Within DFT-PBEsol, InB6Sb7 (R3) is found to have an average volume per atom of 20 Å³/atom. Experimentally, ZnCN2 (I-42d) has a volume of 13.16 Å³/atom (293 K, diffraction). zinc cyanamide (#194) was studied in DFT (LDA), where its average volume per atom equals 10 Å³/atom. Within DFT-r2SCAN, LaBiFe2O6 (Pmn21) is found to have an average volume per atom of 12 Å³/atom. Within MS-PBEl, HfMnAg (#107) is found to have an average volume per atom of 18 Å³/atom. Experiment gives CuAlSe2 (I-42d) a volume of 21.54 Å³/atom (diffraction). Within DFT-PBEsol, chalcopyrite copper aluminum diselenide is found to have an average volume per atom of 21 Å³/atom. Co3Pt2Fe3 (R-3m) was studied in DFT-r2SCAN, where its average volume per atom equals 13 Å³/atom. Within PET-OMat-S (machine-learned potential), CuZrP2 (#129) (at 1.5 GPa) is found to have an average volume per atom of 15 Å³/atom. Experiment gives unstrained SnTe (Fm-3m) a volume of 31.45 Å³/atom (diffraction). tin telluride (#62) (+1.6% biaxial strain in the (100) plane) was studied in rev-vdW-DF2, where its average volume per atom equals 33 Å³/atom. Within DFT-r2SCAN, CaZnSb2 (#139) is found to have an average volume per atom of 26 Å³/atom. Within MACE-MPA-0 (machine-learned potential), nickel digermanide (#64) (-2% biaxial strain in the (010) plane) is found to have an average volume per atom of 15 Å³/atom. Within SevenNet-l3i5 (machine-learned potential), AuInTeSe (#99) is found to have an average volume per atom of 25 Å³/atom. Within HISS, Ca3ZnO (Pm-3m) (-1% biaxial strain in the (110) plane) is found to have an average volume per atom of 22 Å³/atom.